First-principles data

Within PBEsol, CaHfO₆PbSn in #216 is found to have a lowest optical phonon at the zone centre (negative if imaginary) of -205.1 cm⁻¹ and a mean electronic relative permittivity of 5.311. Within PBEsol, ordered Ga₀.₇₅Al₀.₂₅N in #6 (at 4 GPa) is found to have a computed band gap of 2.50 eV. In the lab, Ga0.75Al0.25N (alloy, amorphous) shows an optical gap of 4.1 eV (film, from transmission cutoff near 300 nm, UV-visible transmission). 2H-zinc(II) selenide was studied in r2SCAN+D3(BJ), where its energy relative to the zinc blende structure equals 4.34 meV/atom. PtCu5 in P-3m1 was studied in MACE-MPA-0 (machine-learned potential), where its bulk modulus equals 153 GPa. Within rSCAN, Co3Pt2Pd3 in P4mm is found to have a magnetic moment of 0.97 μB/atom. Within PBE, BaO₆SrZr₂ in #123 (under +6.75% shear between [100] and [001]) (remark: doubtful) is found to have a hole mass (harmonic mean over directions) of 1.227 m_e. ZrSi5C4Ge2 in R3 was studied in mBJ, where its electron effective mass equals 1.25 m_e. Within GFN1-xTB (tight binding), 24R-carborundum in #160 (+1.5% equibiaxial strain in (0001)) is found to have an electron effective mass of 0.59 m_e. Experimentally, unstrained SiC (alpha, wurtzite, P63mc) has an electron mass of 0.6 m_e (300 K). Within PBEsol, Fe3Co2 in Fmmm (+2% biaxial strain in the (100) plane) is found to have a lattice constant a of 2.719 Å, a lattice constant b of 4.026 Å, a lattice constant c of 20.17 Å, a density of 8.587 g/cm³, a mean distance to the nearest neighbour of 2.422 Å and a shortest distance from Fe to its first shell of neighbours of 2.420 Å. A two-dimensional crystal of Re₂S₅SeTa was studied in PBE (remark: doubtful), where its work function equals 4.56 eV. V2HfTa2C5 in Immm (+1.6% biaxial strain in the (010) plane) was studied in PBEsol, where its volume equals 10.7 Å³/atom. anatase hafnium dioxide (under +2.4% shear between [110] and [001]) was studied in PBEsol (remark: without LO-TO splitting), where its highest zone-center phonon equals 658 cm-1. Experiment gives unstrained HfO2 (P21/c) a highest zone-centre phonon of 773 cm⁻¹ (Raman scattering). Ca3Mn2O5 in Immm was studied in PBE+U, where its largest spin moment on one atom equals 4.040 μB. Within LDA, Cl₁₂FeRb₄Sb in #123 (-1% equibiaxial strain in (001)) is found to have a computed band gap of 0.00 eV. Within HSE06@PBE, ordered Ge₀.₅Si₀.₅O₂ in #150 is found to have a computed band gap of 5.52 eV. Within PBEsol, SbSn₃ in #47 is found to have a density of 7.070 g/cm³, a mean distance to the nearest neighbour of 3.039 Å, a lattice constant a of 4.234 Å, a lattice constant b of 4.360 Å, a lattice constant c of 6.081 Å and a mean distance from the Sn site to its 6 nearest neighbours of 3.039 Å. Au₄In₇Sb in #38 was studied in PBEsol, where its lattice constant a equals 4.648 Å, its lattice constant b equals 9.325 Å, its lattice constant c equals 13.10 Å, its density equals 10.02 g/cm³, its mean distance to the nearest neighbour equals 2.828 Å and its shortest distance from Sb to its first shell of neighbours equals 2.853 Å. Within PBE, TiW₂ in #65 (biaxially strained by +1.5% in the (001) plane, cell otherwise fixed) is found to have a density of states within about 0.2 eV of the Fermi level of 1.021 states/eV per atom, an energy relative to the unstrained cell of 10.77 meV/atom and a mean in-plane stress, positive in tension of 7.237 GPa. Zr2MnCoSe2 in R3m (-1% biaxial strain in the (0001) plane) was studied in PBE (remark: doubtful), where its density of states within about 0.2 eV of the Fermi level equals 0.054 states/eV per atom. dicalcium germanate in #55 was studied in MACE-MPA-0 (machine-learned potential), where its volume equals 12.3 Å³/atom. In experiments on Ca2GeO4 (Pnma), the volume is 14.46 Å³/atom (295 K, diffraction). TlCl in Pm-3m was studied in MACE-MPA-0 (machine-learned potential), where its volume equals 29.5 Å³/atom. In the lab, it shows a volume of 29.68 Å³/atom (diffraction). Within LAK, CeNi₄Zr in #216 (+1% uniaxial strain parallel to [111]) is found to have a density of states within about 0.2 eV of the Fermi level of 1.307 states/eV per atom. Within PBE, Ag₂AuNi₃ in #164 (remark: doubtful) is found to have a density of states within about 0.2 eV of the Fermi level of 1.212 states/eV per atom and a spin polarisation near the Fermi level of -52.45 %. AlIn₄P₂Sb₃ in #160 was studied in r2SCAN, where its volume equals 30.1 Å³/atom.